When Sr2ZrTiO6 (space group P4/mmm) is calculated with HSEsol, the calculated band gap is 3.81 eV.

When orthorhombic PbBr2 (space group Cmce, orthorhombic) (+3% biaxial strain in (001), no Poisson relaxation) is calculated with PBE0@PBE, the calculated band gap is 4.02 eV. In experiments on unstrained PbBr2 (Pnma), the optical gap is 3.93 eV (8 K, two-photon excitation spectroscopy).

When CuSbCl4 (space group P2/m) is calculated with PBE0+D4, the calculated band gap is 2.87 eV.

We ran PBEsol on rhombohedral ordered PdSe0.75S1.25 (space group R3, rhombohedral) ((10-10) biaxial strain, ε = +2%) and found that its calculated band gap is 0.00 eV.

We ran PBE+D3(BJ) on monoclinic HfSnS4 (space group C2/m, monoclinic) (-3.6% strain along [001], no Poisson relaxation) (remark: doubtful: the gap is so narrow that the bands may be crossed or inverted) and found that its calculated band gap is 0.07 eV.

When ZnTe is calculated with PBEsol, the calculated band gap is 1.23 eV. In the lab, ZnTe (F-43m) shows a band gap of 2.26 eV (bulk).

When orthorhombic ordered As2S2Te0.5Se0.5 (space group Imm2, orthorhombic) (uniaxial [100] strain of -1.5%) is calculated with r²SCAN+rVV10, the calculated band gap is 1.66 eV.

When rhombohedral GaP (space group R-3m, rhombohedral) (+1.5% biaxial strain in (0001), no Poisson relaxation) is calculated with GW (G₀W₀@PBE), the calculated band gap is 1.39 eV. When unstrained GaP (F-43m) is measured, the band gap is 2.24 eV (300 K).

We ran HSE06 on α-quartz GeO2 and found that its calculated band gap is 5.35 eV. Experiment gives it a band gap of 6.6 eV (hexagonal, quartz type).

We ran GW (G₀W₀@LDA) on tetragonal perovskite BaTiO3 (uniaxial [001] strain of +1%) and found that its calculated band gap is 3.43 eV. In experiments on unstrained BaTiO3 (perovskite, P4mm), the band gap is 3.3 eV (approximate).

We ran r2SCAN on tetragonal Mg2YCSb (space group P4/mmm, tetragonal) and found that its calculated band gap is 0.00 eV.

When tetragonal CuSn2SbCl8 (space group P4mm, tetragonal) is calculated with HSE06, the calculated band gap is 1.27 eV.

We ran GW (G₀W₀@PBE) on cubic PbTiO3 (remark: doubtful: the step to a band edge, which was taken from another method's bands, may not hold here) and found that its calculated band gap is 3.05 eV.

When tetragonal PbCaHf2O6 (space group P4/mmm, tetragonal) (external pressure of 3 GPa) is calculated with GW (G₀W₀@PBE), the calculated band gap is 3.87 eV.

When orthorhombic Pb2SbNbO6 (space group Pmm2, orthorhombic) is calculated with TPSS, the calculated band gap is 0.77 eV.

When O3-KCrS2 ((0001) biaxial strain, ε = -1.2%) is calculated with LDA, the calculated band gap is 0.82 eV.

When tetragonal Pb2SnHfO6 (space group P4/mmm, tetragonal) is calculated with TPSS, the calculated band gap is 2.51 eV.

When rhombohedral PtCoOSe (space group R3m, rhombohedral) (uniaxial [1-100] strain of +0.75%) is calculated with PW91, the calculated band gap is 0.00 eV.

We ran PBE0 on monoclinic ordered MnPS1.5Se1.5 (space group Cm, monoclinic) (remark: doubtful: the step to a band edge, which was taken from another method's bands, may not hold here) and found that its calculated band gap is 3.01 eV.

When tetragonal PbSnO3 (space group P4mm, tetragonal) is calculated with GW (G₀W₀@PBEsol), the calculated band gap is 2.10 eV. As measured, PbSnO3 (Fd-3m) has a band gap of 2.8 eV (powder, UV-vis diffuse reflectance).

When trigonal Ge2C (space group P3m1, trigonal) (external pressure of 2 GPa) is calculated with PBEsol, the calculated band gap is 0.00 eV.

We ran rSCAN on triclinic HfNbN2 (space group P-1, triclinic) and found that its calculated band gap is 0.00 eV.

When monoclinic SnSSe (space group P2/m, monoclinic) is calculated with HSE06@PBE, the calculated band gap is 1.33 eV. As measured, SnSSe (alloy, P-3m1) has a band gap of 1.59 eV (nanostructure, diffuse reflectance).

When trigonal ordered W0.25Mo0.75N (space group P-3m1, trigonal) ((0001) biaxial strain, ε = +4.5%) is calculated with PW91, the calculated band gap is 0.00 eV.

When cubic Cs2LiMnC6N6 (space group Fm-3m, cubic) (uniaxial [110] strain of -2%) is calculated with PBE, the calculated band gap is 0.00 eV.

We ran PBEsol on CoPt3Si4 (space group Pm) (+1.5% shear strain between [010] and [001]) and found that its calculated band gap is 0.00 eV.

When hexagonal PtAu (space group P-6m2, hexagonal) (+1% strain along [0001], no Poisson relaxation) is calculated with WC, the calculated band gap is 0.00 eV. When unstrained Au0.5Pt0.5 (alloy) is measured, the band gap is 0 eV (metallic, no gap).

We ran GW (G₀W₀@PBE) on monoclinic YScSi2O7 (space group C2, monoclinic) and found that its calculated band gap is 7.64 eV.

We ran HSE06@PBE on WMoS2Te2 (space group P3m1) and found that its calculated band gap is 0.65 eV.

When rhombohedral ordered Cs0.5Li0.5TaO3 (space group R3m, rhombohedral) is calculated with HSE06@PBE, the calculated band gap is 4.48 eV.

We ran r2SCAN on Heusler Ni2CuSn and found that its calculated band gap is 0.00 eV.

When InGa3Te4 (space group P3m1) (on the lattice of InGa3Se4) is calculated with HSE06 (remark: doubtful: the step to a band edge, which was taken from another method's bands, may not hold here), the calculated band gap is 0.45 eV.